## orthorhombic BaZnO2 (Pna21), (100)-oriented surface, 15.8 Å thin film
LDA results
electron affinity: 1.3 eV

## B-V2O5
GW (G0W0@r²SCAN) results
calculated widest gap near the Fermi level: 2.503 eV
calculated gap between filled and empty levels: 2.503 eV
lab value: V2O5 (layered bulk V2O5, Pmmn): optical gap = 2.35 eV (optical measurement from earlier literature)

## tetragonal In2CuMnS4 (I-42m), Zn_In defect, on 1 of 8 sublattice sites
r²SCAN+rVV10 results
remark: doubtful: the cells may differ in a second way, such as a distortion that only some of them made, so their differences needn't come from the stated change
density of states within about 0.4 eV of the Fermi level: 0.220 states/eV per atom
spin polarisation near the Fermi level: -33.11 %
net spin moment of the cell: 19.34 μB

## cubic Nb6IrSn (Pm-3), As_Sn defect, on 1 of 4 sublattice sites
mBEEF results
remark: doubtful: it includes the strain energy of another functional's geometry
substitution energy: -0.6 eV

## orthorhombic Y2BiSbO8 (Cmmm)
HSE06 results
remark: doubtful
calculated widest gap near the Fermi level: 1.903 eV

## NaAlSe2 (I-42d), (110) surface, 7.0 Å film
revTPSS results
electron affinity: 2.6 eV

## orthorhombic CrRu2 (Pnma), (100)-oriented surface, 7.7 Å thin film
PBEsol results
surface energy: 3.3 J/m²

## trigonal Cd3ZnS3Te (P3m1), (11-20)-oriented surface, 6.2 Å thin film
HSE06 results
mean distance to the nearest neighbour: 2.456 Å
distance between the film's outermost nuclei: 5.138 Å
shortest distance between two atoms: 2.257 Å

## MgZn7S4Se4 (P1), neutral Se interstitial, 32-atom cell
r²SCAN+D3(BJ) results
calculated widest gap near the Fermi level: 1.830 eV
calculated gap between filled and empty levels: 1.830 eV

## tetragonal Sn6GaBi (P4/mmm)
r2SCAN results
energy of formation: 0.2 eV per atom

## orthorhombic BaScAuTe3 (Cmcm), (110)-oriented surface, 4.2 Å thin film
PET-MAD-S 1.6 (machine-learned potential) results
remark: doubtful: the cells may differ in a second way, such as a distortion that only some of them made, so their differences needn't come from the stated change
surface energy: 0.5 J/m²

## tetragonal HfTi4C5 (I4/m)
r2SCAN results
density of states within about 0.4 eV of the Fermi level: 0.138 states/eV per atom